Calculations on La4RhAg2In [R-3m] (+3% biaxial strain in the (0001) plane) with PBEsol yield a volume of 26.8 A^3/atom. Calculations on In2AlGa2P4As [Cm] (+2.4% uniaxial strain along [100]) with PBEsol yield a volume of 22.9 A^3/atom. With PBEsol, we obtain for ordered Ag4Al1.5Ga1.5 [No. 6] (ordered Pm structure with 29% unlike-atom pairs) a volume of 16.5 A^3/atom. With SevenNet-l3i5 (machine-learned potential), we obtain for RuGa2 [No. 70] a volume of 14.5 A^3/atom. With r²SCAN, we obtain for VFe2C [No. 33] (ε_[100] = -0.75%, uniaxial) (remark: doubtful) a volume of 10.0 A^3/atom. With r²SCAN, we obtain for ZrNbV2N4 [No. 123] a volume of 10.5 A^3/atom. Calculations on VRh [Cmmm] (-1.5% uniaxial strain along [010]) with r²SCAN yield a volume of 13.4 A^3/atom. Experiment gives unstrained VRh (P4/mmm) a volume of 13.58 Å³/atom (diffraction). Calculations on ordered CdS0.5Se0.5 [No. 156] with r²SCAN yield a volume of 27.2 A^3/atom. With PET-OMat-S (machine-learned potential), we obtain for RhAu8 [No. 139] (ε_[001] = +1.5%, uniaxial) a volume of 17.5 A^3/atom. Calculations on CsCl-type RhIn (ε_biax = -1.5% in the (001) plane) with PET-OMAD-S (machine-learned potential) yield a volume of 16.3 A^3/atom. When unstrained RhIn (Pm-3m) is measured, the volume is 16.32 Å³/atom (diffraction). With PBEsol, we obtain for Mg2Cu4SiGeS6Se2 [Cm] (at 20 GPa) a volume of 15.3 A^3/atom. With r²SCAN, we obtain for RhPdIn2 [No. 123] (ordered P4/mmm structure with 33% unlike-atom pairs) a volume of 17.0 A^3/atom. With MACE-MPA-0 (machine-learned potential), we obtain for PtNi3Ge2Si2 [Pm] a volume of 13.7 A^3/atom. Calculations on MgCu2SiS4 [No. 31] with HSE06 yield a volume of 18.9 A^3/atom. In experiments on it, the volume is 18.83 Å³/atom (293 K, diffraction). Calculations on ordered TiI2.5Br0.5 [No. 38] (ε_biax = +2% in the (001) plane) with LDA yield a volume of 30.9 A^3/atom. Calculations on NbRu4Al3 [No. 139] with PBEsol yield a volume of 13.8 A^3/atom. With SevenNet-0 (machine-learned potential), we obtain for VZn3 [No. 194] a volume of 14.2 A^3/atom. When VZn3 (Pm-3m) is measured, the volume is 14.24 Å³/atom (diffraction). With LDA, we obtain for LaAlSe2 [Cm] (at 6 GPa) a volume of 21.7 A^3/atom. With PET-MAD-S 1.6 (machine-learned potential), we obtain for CsAsH [No. 12] a volume of 29.3 A^3/atom. With r²SCAN, we obtain for Y4CoTe3 [No. 65] a volume of 28.2 A^3/atom. Calculations on LiHfRhSn [F-43m] with LDA yield a volume of 15.8 A^3/atom. Calculations on Cs2PtF6 [No. 164] with SCAN yield a volume of 18.3 A^3/atom. With PBEsol, we obtain for Hf6NiGa2 [P-62m] (-1% uniaxial strain along [0001]) a volume of 18.5 A^3/atom. Calculations on NiAgCu6 [P2/m] (at 5 GPa) with SevenNet-0 (machine-learned potential) yield a volume of 12.1 A^3/atom.